Simulation summary

Q: What does r²SCAN give for K2CrCl4 (I4/mmm)?
A: The atomic volume is 27.1 Å³ per atom.

Task: estimate the PBE result for LiSrAs (Pnma).
Answer: atomic volume 23.5 Å³ per atom
Measurements on it find a volume of 23.13 Å³/atom (295 K, diffraction).

Q: What does r²SCAN give for Yb2NiH6 (I4/mmm)?
A: The crystallographic density Dx is 8.30 g cm⁻³, the atomization energy per atom is 3.06 eV/atom and the DOS(EF) is 0.19 per eV per atom.

Task: estimate the r²SCAN result for Li6GaSi (R3m) (remark: the magnetic order is undecided).
Answer: net magnetic moment μ 0.05 μB/atom

Q: What does r2SCAN+D4 give for cubic GeTe?
A: The crystallographic density Dx is 6.32 g cm⁻³.
In the lab, GeTe (Fm-3m) shows a density of 6.14 g/cm³ (halite).

Q: What does r²SCAN give for GdRhBi (F-43m)?
A: The largest local moment is 7.12 Bohr magnetons, the magnetic polarization J is 1.19 T, the modulus of the electron spin polarization P(EF) is 32 % and the E(lowest non-FM order) − E(FM) is 11 meV per magnetic atom.

Q: What does r2SCANh give for CsInO2 (R-3m)?
A: The calculated energy gap is 3.59 eV.

Q: What does r²SCAN give for KIF5(HF2) (Amm2)?
A: The formation enthalpy is -1.95 eV/atom.

Q: What does HSE06 give for Li2Po (Fm-3m)?
A: The calculated minimum direct band gap is 2.69 eV.

Task: estimate the r²SCAN result for BAsS4 (I-4).
Answer: atomic volume 20.6 Å³ per atom

Task: estimate the HSE06 result for Na3MgNbO5 (P2/c).
Answer: calculated energy gap 4.51 eV

Q: What does r²SCAN give for LiNdPb6 (P4/mmm) (remark: 4f moments left out)?
A: The net magnetic moment μ is 0.00 μB/atom.